First-principles data

Within r2SCAN+D3(BJ), 3R-gallium selenide (at 4.5 GPa) is found to have a volume of 22 Å³/atom. As measured, GaSe (P63/mmc) at ambient pressure has a volume of 24.24 Å³/atom (diffraction).
Ag2AuSn4 [R-3m] (at 2.5 GPa) was studied in r2SCAN, where its volume equals 23 Å³/atom.
Within PBEsol, SrSe2 [Pnma] is found to have a volume of 28 Å³/atom.
chromium (Cr) [Im-3m] (-0.5% biaxial strain in the (001) plane) was studied in LDA, where its volume equals 11 Å³/atom. In experiments on unstrained Cr (Im-3m), the volume is 11.99 Å³/atom (diffraction).
Within SevenNet-0 (machine-learned potential), Mg3LiAg2 [P4/mmm] is found to have a volume of 19 Å³/atom.
Within PBEsol, CaRuCuSi2 [I-4m2] (-1% biaxial strain in the (001) plane) is found to have a volume of 16 Å³/atom.
Within SevenNet-0 (machine-learned potential), Zr4Co3NiSi4 [I-42m] (+1.5% biaxial strain in the (001) plane) is found to have a volume of 17 Å³/atom.
CoNiCu3Al5 [P4mm] was studied in HSE06, where its volume equals 13 Å³/atom.
ZrMn2Al5 [I4/mmm] was studied in r2SCAN, where its volume equals 15 Å³/atom.
Within MACE-MPA-0 (machine-learned potential), DyPdAl2 [Cmcm] is found to have a volume of 19 Å³/atom.
Within LAK, spinel lithium molybdate is found to have a volume of 11 Å³/atom. Experiment gives Li2MoO4 (R-3) a volume of 13.49 Å³/atom (150 K, diffraction).
Pt3NiS8 [R-3m] was studied in r2SCAN+D3(BJ), where its volume equals 19 Å³/atom.
Within PBEsol, Y8AsP3Sb4 [I4/mmm] is found to have a volume of 26 Å³/atom.
Within HSE06, Ba6Zn2AgIn3 [Immm] is found to have a volume of 37 Å³/atom.
Within PBEsol, VPtAl [P6_3/mmc] (spins ferromagnetic) is found to have a volume of 14 Å³/atom.
GeSi13 [Cm] was studied in Tersoff (force field), where its volume equals 20 Å³/atom.